{"formula": "(100) C2 Ge1 Si3 surface", "sg": "Imm2", "case": "4.8-Å-thick slab", "xc": "DFT (PBEsol)", "density of states within about 0.2 eV of the Fermi level [states/eV per atom]": 0.501}
{"formula": "Ga1 In6 Sb7", "sg": "R3m", "xc": "DFT (PBE)", "remark": "doubtful", "density of states within about 0.4 eV of the Fermi level [states/eV per atom]": 0.058}
{"formula": "Cu2 Ga2 S1 Se3", "sg": "I4/mmm", "xc": "DFT (PBE)", "remark": "doubtful: it includes the strain energy of another functional's geometry", "formation energy [eV/atom]": -0.23}
{"formula": "Cs2AgGaF6", "sg": "Fm-3m", "xc": "SevenNet-0 (machine-learned potential)", "formation energy [eV/atom]": -2.43}
{"formula": "Ta2WCN2", "sg": "Amm2", "case": "(010) surface, 9.2 Å film", "xc": "DFT (PBE)", "mean distance to the nearest neighbour [Å]": 2.036, "distance between the film's outermost nuclei [Å]": 8.107, "shortest distance between two atoms [Å]": 1.979}
{"formula": "CsCl-type VFe", "xc": "DFT (PBEsol)", "net magnetic moment [μB/atom]": 0.39, "experiment": "net moment 0.41 μB/atom (roughly)"}
{"formula": "Mo1 O6 W1", "sg": "P4cc", "case": "neutral vacancy on the O sublattice (V(O)) (next to 1 W), 32-site supercell", "xc": "DFT (PBEsol)", "remark": "doubtful", "net spin moment of the cell [μB]": 0.214, "largest spin moment on one atom [μB]": 0.033}
{"formula": "SrB6", "sg": "Pm-3m", "case": "(110) surface, 8.9 Å film", "xc": "SevenNet-0+D3(BJ) (machine-learned potential)", "surface energy [J/m2]": 2.64}